Simulation summary

Crystal	Symmetry	Theory	Remark	Result	lab value
MnU2O2Se3	No. 139	r²SCAN	-	largest atomic moment 4.19 μB; magnetisation 0.68 T; size of the spin polarisation at Fermi level 100 %; lead of parallel spins over the best other order 9 meV per magnetic atom	-
K2CoPdF6	No. 155	r2SCAN+U	-	largest atomic moment 2.64 μB; magnetisation 0.00 T	-
AgNiPt2O6	No. 71	r2SCAN+U	-	largest atomic moment 1.75 μB; magnetisation 0.10 T; size of the spin polarisation at Fermi level 100 %; lead of parallel spins over the best other order 1732 meV per magnetic atom	-
Sr2ScRuO6	No. 14	r2SCAN+rVV10	-	largest atomic moment 1.54 μB; magnetisation 0.00 T; lead of parallel spins over the best other order -62 meV per magnetic atom	ordered moment 1.97 μB (for Ru, 3 K, neutron powder diffraction)
V3As2O9	P4bm	r2SCAN+U+rVV10	the magnetic order is undecided	largest atomic moment 0.72 μB; magnetisation 0.07 T; lead of parallel spins over the best other order -2 meV per magnetic atom	-
NiPd	No. 227	r²SCAN	-	largest atomic moment 0.95 μB; magnetisation 0.51 T; size of the spin polarisation at Fermi level 79 %; lead of parallel spins over the best other order 52 meV per magnetic atom	-
Cs2IrCl6	I4/mmm	r2SCAN+rVV10	-	largest atomic moment 0.55 μB; magnetisation 0.00 T	-
NaMn4O8	No. 216	r²SCAN	-	largest atomic moment 2.37 μB; magnetisation 0.92 T; size of the spin polarisation at Fermi level 100 %; lead of parallel spins over the best other order 15 meV per magnetic atom	-
Hf2MnIr	No. 166	r²SCAN	-	largest atomic moment 3.25 μB; magnetisation 0.46 T; size of the spin polarisation at Fermi level 7 %; lead of parallel spins over the best other order 3 meV per magnetic atom	-
CsCr2OF5	No. 109	GGA-PBE	-	largest atomic moment 2.14 μB; magnetisation 0.00 T; lead of parallel spins over the best other order -39 meV per magnetic atom	-
MnPtBe	P4/nmm	r²SCAN	-	largest atomic moment 4.02 μB; magnetisation 0.00 T; size of the spin polarisation at Fermi level 0.0 %; lead of parallel spins over the best other order -57 meV per magnetic atom	-
FeCrS2	No. 164	r²SCAN	-	largest atomic moment 3.18 μB; magnetisation 0.00 T; size of the spin polarisation at Fermi level 100 %; lead of parallel spins over the best other order -184 meV per magnetic atom	-